Computed values

formula  space group  method  result  measured
rutile FeF$_{2}$  P4$_{2}$/mnm  r2SCAN+rVV10  cohesive energy (E$_{c}$) 4.62 eV atom⁻¹  cohesive energy 4.29 eV per atom (heats of formation)
chalcopyrite AgAlSe$_{2}$  -  vdW-DF-cx  average volume per atom 24.3 Å³ per atom  volume 23.83 Å³/atom (diffraction)
Cs2W3O9(TeO3)  P63  PBE+U  ε(0) 36.2  -
tetragonal HfAg  P4/nmm  r2SCAN  average volume per atom 19.2 Å³ per atom  -